[MACE-MPA-0 (machine-learned potential)] Ti₃Zn₂In (space group Cmmm): volume = 16.7 Å³ per atom
[PBEsol] CsClF (space group I4/mmm): mean electron effective mass = 2.07 electron masses
[PBEsol] Ge2HfO4 (space group P42/mbc): elastic constant C33 = 190.3 GPa, elastic constant C44 = 33.14 GPa, Poisson's ratio (Hill average) = 0.351
[HSE12] Ni₆BSn₂ (space group Fm-3m): bulk modulus = 183 GPa
[SCAN+rVV10] InGa2N3 (space group I-4m2), +3% uniaxial strain along [001]: calculated band gap = 0.85 eV
[r²SCAN] MgAg₂Al₂ (space group C2/m), (001) in-plane biaxial strain of +3.6% (remark: without LO-TO splitting): highest zone-center phonon frequency = 294 cm⁻¹
[PBEsol] SrAg₂Se₂ (space group P-3m1): bulk modulus = 57 GPa
[PBEsol] TiAg₂Al₃ (space group Pm): density of states within about 0.2 eV of the Fermi level = 0.382 states/eV per atom, shear modulus (Hill average) = 45.67 GPa, Young's modulus (Hill average) = 120.3 GPa, Drude plasma energy (mean over directions) = 4.401 eV, resistivity times mean free path, ρλ (mean over directions) = 16.04 10⁻¹⁶ Ω m², Poisson's ratio (Hill average) = 0.317
[optB88-vdW] CaPtN (space group P4₂/mmc): density of states within about 0.2 eV of the Fermi level = 0.313 states/eV per atom
[r²SCAN] HgSbP (space group Cm) (remark: doubtful: it includes the strain energy of another functional's geometry): formation energy = 0.11 eV per atom
[PET-OMAD-S (machine-learned potential)] Cd₂Hg₂Se₃Te (space group R3m): formation energy = -0.33 eV per atom
[r²SCAN] Cu₂Au₂Ag (space group C2/c), (001) in-plane biaxial strain of +0.75%: longest distance from Ag to its first shell of neighbours = 2.882 Å, strain normal to the (001) plane = -0.859 %
[HSE06] AlGaNP (space group P1), +2.25% uniaxial strain along [100]: energy relative to the unstrained cell = 3.971 meV/atom, uniaxial stress, positive in tension = 3.716 GPa
[optPBE-vdW] Ba2CaSnSe3S (space group Pm): volume = 31.4 Å³ per atom
[rVV10] Ga5AlP2Sb4 (space group P3m1) (remark: doubtful: it includes the strain energy of another functional's geometry): formation energy = -0.15 eV per atom
[HSE06] Cd₂Hg₂ZnS₅ (space group R3m): calculated smallest direct gap = 1.215 eV
[PET-MAD-S 1.6+D3(BJ) (machine-learned potential)] Ga₂BrCl (space group Amm2) (remark: doubtful: it relaxed to a cell whose proportions differ from the given one's by over 8%): volume = 27.2 Å³ per atom
[PBEsol] Ti2N (space group P-3m1): density of states within about 0.2 eV of the Fermi level = 1.075 states/eV per atom, mean Fermi velocity = 2.124 10⁵ m/s
[HSE06] LaYCo (space group Immm), external pressure of 6 GPa (remark: doubtful: the average over energy may be far from the value at the Fermi level itself, and can even change the other way): density of states within about 0.2 eV of the Fermi level = 0.627 states/eV per atom
[rMS-RPBEl] Heusler Co₂MnSn: density of states within about 0.2 eV of the Fermi level = 0.386 states/eV per atom, mean Fermi velocity = 4.977 10⁵ m/s, spin polarisation near the Fermi level = 56.26 %, largest spin moment on one atom = 3.344 μB [experiment: ordered moment = 3.6 μB (L2_1, for Mn)]
[PET-OMat-S (machine-learned potential)] BaSrCuAg (space group F-43m): bulk modulus = 26 GPa
[HISS] Ga5PAs4 (space group I-4m2): calculated smallest direct gap = 2.125 eV [experiment: Ga5PAs4 (alloy, F-43m): band gap = 1.62 eV (300 K)]
[LDA] K₂InLiTeSe (space group I2₁2₁2₁), in the K₂NaLiTeSe lattice: density of states within about 0.4 eV of the Fermi level = 0.211 states/eV per atom
[SG4] Nb₃Zn (space group Pm-3m): density of states within about 0.2 eV of the Fermi level = 1.248 states/eV per atom, Drude plasma energy (mean over directions) = 6.542 eV, resistivity times mean free path, ρλ (mean over directions) = 5.860 10⁻¹⁶ Ω m²
[HSEsol] Bi₂Sb₂SeTe₅ (space group C2/m) (remark: doubtful: it includes the strain energy of another functional's geometry): energy of mixing from Sb4SeTe5 and Bi4SeTe5 in the C2/m structure = 5.933 meV/atom
[SevenNet-0 (machine-learned potential)] Cu₂MnSiSe₄ (space group I-42m), (001) in-plane biaxial strain of -0.8% (remark: without LO-TO splitting): highest zone-center phonon frequency = 362 cm⁻¹
[PET-OMat-S (machine-learned potential)] LaTiSiGe₂ (space group I-4m2): lowest optical phonon at the zone centre (negative if imaginary) = 115.2 cm⁻¹
[LDA] Mg₂Cd₂ZnTe₅ (space group R3m), sheared by +3.38% between the [0001] and [1-100] axes: calculated band gap = 0.98 eV
[optB88-vdW+U] CaZnO₂ (space group P4/mmm): density of states within about 0.2 eV of the Fermi level = 0.025 states/eV per atom
[PBEsol] ScPdAg₄ (space group F-43m): calculated band gap = 0.00 eV
[HSEsol] Ca8SnGeP2 (space group I4/mmm), at 3 GPa (remark: without LO-TO splitting): highest zone-center phonon frequency = 250 cm⁻¹
[PBEsol+DMFT] TaNbN₂ (space group Cmc2₁): calculated band gap = 0.00 eV